Computed values

r2SCAN+D3(BJ) gives a sheet of In2TeSe [R3m] (1 layer) (remark: doubtful) an E_vac − E_VBM of 5.58 eV.
PBEsol predicts that the (11-20) surface of Al2PAs [R3m] (5.9 Å film) has an E_vac − E_VBM of 5.46 eV.
HSE06@PBE predicts that a sheet of LiInBr2I2 [P2/m] (2 layers) (remark: doubtful: the step to a band edge, which was taken from another method's bands, may not hold here) has an E_vac − E_VBM of 7.22 eV.
PBEsol gives the (10-10) surface of wurtzite GaP [P63mc] (13.3 Å film) an E_vac − E_VBM of 5.20 eV. Experimentally, GaP (F-43m) has an ionisation energy of 5.86 eV.
r²SCAN gives a two-dimensional structure of Pb₅Ge₃Se₈ (remark: doubtful) an E_vac − E_VBM of 4.32 eV.
LDA gives the (112̄0) surface of hexagonal CdS (4.2 Å thick film) an E_vac − E_VBM of 6.36 eV. When CdS (P63mc) is measured, the ionisation energy is 7.21 eV.
LDA predicts that the (11-20) surface of SrBi2O6 [P-31m] (5.6 Å film) has an E_vac − E_VBM of 7.16 eV.
HSE06@PBE gives the (001) surface of sanmartinite (ZnWO₄) (5.0 Å thick film) an E_vac − E_VBM of 9.07 eV.
LDA predicts that a two-dimensional structure of 1T-PtS₂ (4-layer stack) has an E_vac − E_VBM of 5.68 eV.
vdW-DF-cx predicts that the (100) surface of orthorhombic B₃NP₂ [Imm2, No. 44] (7.5 Å thick film) has an E_vac − E_VBM of 5.66 eV.
revPBE+D3(BJ) gives the (110) surface of CuAlTe2 [I-42d] (8.6 Å film) an E_vac − E_VBM of 4.93 eV.
PBE gives the (112̄0) surface of trigonal Pb₃SeTe₂ [P3̄m1, No. 164] (9.1 Å thick film) an E_vac − E_VBM of 4.80 eV.
PBE+D3(BJ) gives a two-dimensional structure of monoclinic As₂Se₃ [C2/m, No. 12] (2-layer stack) an E_vac − E_VBM of 5.13 eV.
PBEsol predicts that the (11-20) surface of GaAlPSb [R3m] (6.1 Å film) has an E_vac − E_VBM of 5.05 eV.
RPBE gives the (112̄0) surface of rhombohedral CuGaPCl [R3m, No. 160] (7.7 Å thick film) an E_vac − E_VBM of 5.36 eV.
PBE predicts that the (110) surface of antifluorite Li2Se [Fm-3m] (17.0 Å film) has an E_vac − E_VBM of 5.27 eV.
HSE06@PBE gives a two-dimensional structure of hexagonal BN [P6̄m2, No. 187] (5-layer stack) an E_vac − E_VBM of 6.59 eV.
PBEsol gives the (010) surface of monoclinic Ba₂LaNbO₆ [C2/m, No. 12] (9.1 Å thick film) an E_vac − E_VBM of 5.04 eV.
PBEsol gives the (110) surface of anatase-type ZrO₂ (7.1 Å thick film) an E_vac − E_VBM of 5.90 eV.
r²SCAN gives a two-dimensional structure of rhombohedral GeSb₂Te₄ [R3m, No. 160] (2-layer stack) (remark: doubtful) an E_vac − E_VBM of 5.19 eV.
PBEsol gives the (101̄1) surface of rhombohedral Al₄C₃ (8.7 Å thick film) an E_vac − E_VBM of 4.23 eV.
PBEsol0 gives a sheet of HfTiSi2Te8 an E_vac − E_VBM of 5.44 eV.
vdW-DF-C09 predicts that the (010) surface of monoclinic Cu₂InAlO₄ [C2/m, No. 12] (4.6 Å thick film) has an E_vac − E_VBM of 4.92 eV.
LDA gives the (11-20) surface of Ge3Si [R3m] (11.8 Å film, hydrogen-capped) an E_vac − E_VBM of 4.48 eV.
r²SCAN gives a (110) surface slab of KCl (ca. 9 Å thick, outermost potassium exchanged for cesium) an E_vac − E_VBM of 5.09 eV.
HSE06 gives the (110) surface of zinc blende AlSb (8.7 Å thick film) an E_vac − E_VBM of 5.31 eV. In the lab, it shows an ionisation energy of 5.22 eV ((110) face).
LDA gives the (001) surface of monoclinic Al₄GeO₈ [C2/m, No. 12] (22.7 Å thick film) an E_vac − E_VBM of 6.88 eV.
r²SCAN gives a two-dimensional structure of trigonal GeBrI [P3m1, No. 156] (3-layer stack) (remark: doubtful) an E_vac − E_VBM of 5.30 eV.
r²SCAN predicts that the (112̄0) surface of rhombohedral Cd₂Zn₃S₄Se [R3m, No. 160] (4.0 Å thick film) has an E_vac − E_VBM of 6.21 eV.
PBE predicts that the (010) surface of orthorhombic Ta₂O₅ [Cmmm, No. 65] (12.9 Å thick film) has an E_vac − E_VBM of 5.54 eV.
LDA gives the (010) surface of orthorhombic SrSnS₃ [Pnma, No. 62] (3.9 Å thick film) an E_vac − E_VBM of 6.69 eV.
PBEsol gives a two-dimensional structure of Sn₆MgZnO₈ (remark: doubtful) an E_vac − E_VBM of 4.90 eV.